## perovskite KZnF3 (space group Pm-3m), at 3 GPa
DFT (PBEsol) results
lowest optical phonon at the zone centre (negative if imaginary): 131.9 cm⁻¹

## GaAlP2 (space group P3m1)
DFT (PBEsol) results
lattice constant a: 3.844 Å
lattice constant c: 6.329 Å
density: 3.253 g/cm³
mean distance to the nearest neighbour: 2.358 Å

## In2AsN (space group P-4m2)
HSEsol results
calculated band gap: 0.00 eV

## HfZrCN (space group P3m1)
r2SCAN meta-GGA results
remark: without LO-TO splitting
top optical phonon: 697 cm-1

## AlCu (space group P4/nmm)
r2SCAN meta-GGA results
volume: 13.3 Å³/atom
measured: AlCu (C2/m): volume = 14.03 Å³/atom (diffraction)

## zinc-blende CdSe (space group F-43m), at 4.5 GPa
PBE+D3 results
calculated band gap: 0.71 eV
measured: CdSe (zincblende, F-43m) at ambient pressure: band gap = 1.7 eV (300 K)

## cubic BAs (space group F-43m), at 8 GPa
PBE0 results
calculated smallest direct gap: 4.942 eV
measured: BAs (F-43m) at ambient pressure: smallest direct gap = 4.12 eV (298 K, ellipsometry)

## cubic antiperovskite Sr3NBi
DFT (PBEsol) results
Poisson's ratio (Hill average): 0.174
longitudinal speed of sound in a polycrystal: 4.171 km/s
transverse speed of sound in a polycrystal: 2.621 km/s
elastic Debye temperature: 283.6 K

## VAlB (space group Cmcm), constrained to the MoAlB lattice
DFT (PBEsol) results
mean distance to the nearest neighbour: 2.097 Å
mean distance from the V site to its 6 nearest neighbours: 2.298 Å

## PbSb2O6 (lead metaantimonate) (space group P-31m), +1% (0001) biaxial strain
DFT (PBEsol) results
strain normal to the (0001) plane: -1.166 %

## B1 magnesium selenide
DFT (PBE) results
bulk modulus: 61 GPa
measured: bulk modulus = 62.8 GPa (powder, energy-dispersive X-ray diffraction under pressure)

## B2 TiOs (space group Pm-3m)
PBEsol+SOC results
energy of formation: -0.69 eV/atom